Calculated properties

AM05 predicts that neutral Hg on the Zn site (site 2 of 5) in monoclinic ordered Hg0.375Zn0.625S (space group No. 6) (supercell of 32 atoms) has a calculated width of the largest electronic gap close to EF of 0.904 eV and a calculated HOMO-LUMO gap of 0.904 eV.

hybrid DFT (HSE06) predicts that Ir substituting for Nb (site 1 of 2) in BiNbO4 (space group P-1) (1 in 4) has a calculated width of the largest electronic gap close to EF of 1.548 eV, a calculated HOMO-LUMO gap of 1.548 eV, a net μ_spin per cell of 2 μB and a highest spin moment of any atom of 0.838 μB. In the lab, BiNbO4 (P-1) shows an optical gap of 3.36 eV (at an unstated temperature, by diffuse reflectance, on a polycrystal).

DFT-PBEsol predicts that a Pb-on-Ge substitution in tetragonal SnBe2GeP4 (space group No. 82) (site fraction 1/4) has a calculated width of the largest electronic gap close to EF of 0.611 eV and a calculated HOMO-LUMO gap of 0.611 eV.

DD-RSH-CAM gives CaCdC2O6 (space group R-3) a calculated width of the largest electronic gap close to EF of 8.150 eV and a calculated HOMO-LUMO gap of 8.150 eV.

mBEEF predicts that a neutral missing O atom (site 2 of 8) in monoclinic SnGa2Mg3O8 (space group No. 8) (supercell of 28 atoms) has a calculated width of the largest electronic gap close to EF of 1.586 eV and a calculated HOMO-LUMO gap of 1.586 eV.

DD-r2SCANH gives Se substituting for S in Cd5STe4 (space group I-4m2) (1 in 5) a calculated width of the largest electronic gap close to EF of 1.769 eV and a calculated HOMO-LUMO gap of 1.769 eV.

hybrid DFT (HSE06) predicts that a neutral interstitial Xe atom in trigonal KRbTeF6 (space group No. 143) (supercell of 27 atoms) has a calculated width of the largest electronic gap close to EF of 6.176 eV and a calculated HOMO-LUMO gap of 6.176 eV.

optPBE-vdW gives Br substituting for Se (site 1 of 2) in Ge3Se2Te (space group P3m1) (1 in 8) a calculated width of the largest electronic gap close to EF of 0.537 eV and a calculated HOMO-LUMO gap of 0.000 eV.